DFT results

crystal, space group, experiment, theory, V/N [Å3/atom]
Zr-Rh compound ZrRh, Cmcm, ZrRh (Pm-3m): volume 17.89 Å³/atom (diffraction), DFT (r2SCAN), 18.0